DFT results

Within PET-OMat-S (machine-learned potential), gray tin (tin) (+2% axial strain along [111] at fixed cross-section) (remark: without LO-TO splitting) is found to have a highest Γ-point phonon frequency of 174 1/cm. Measurements on Sn (diamond cubic (alpha-Sn), Fd-3m) find a highest zone-centre phonon of 198 cm⁻¹ (film, 300 K, Raman spectroscopy). InAl3P4 (space group P-4m2) was studied in PET-OMAD-S (machine-learned potential) (remark: without LO-TO splitting), where its highest Γ-point phonon frequency equals 448 1/cm. wurtzite cadmium selenide (-2% (0001) biaxial strain) was studied in PBEsol (remark: without LO-TO splitting), where its highest Γ-point phonon frequency equals 188 1/cm. YSn3 (space group Pm-3m) (on the lattice of YIn3) was studied in PBEsol (remark: without LO-TO splitting), where its highest Γ-point phonon frequency equals 169 1/cm. Within EAM (force field), hcp magnesium (space group P6_3/mmc) (+4.5% (10-10) biaxial strain) (remark: without LO-TO splitting) is found to have a highest Γ-point phonon frequency of 209 1/cm. In experiments on unstrained Mg (hcp, P63/mmc), the highest zone-centre phonon is 7.23 THz, or 241 cm⁻¹ (290 K, Γ3+ mode, from force-constant fit to measured phonon data). Within PET-OMAD-S (machine-learned potential), stishovite (silica) (space group P4_2/mnm) (at p = 16 GPa) (remark: without LO-TO splitting) is found to have a highest Γ-point phonon frequency of 976 1/cm. Measurements on SiO2 (P42/mnm) at ambient pressure find a highest zone-centre phonon of 966.2 cm⁻¹ (Raman). ScAlN2 (space group P-4m2) (-2.4% biaxial strain in the (001) plane) was studied in PBEsol (remark: without LO-TO splitting), where its highest Γ-point phonon frequency equals 686 1/cm. HfTiCN (space group P3m1) was studied in PET-OMAD-S (machine-learned potential) (remark: without LO-TO splitting), where its highest Γ-point phonon frequency equals 671 1/cm.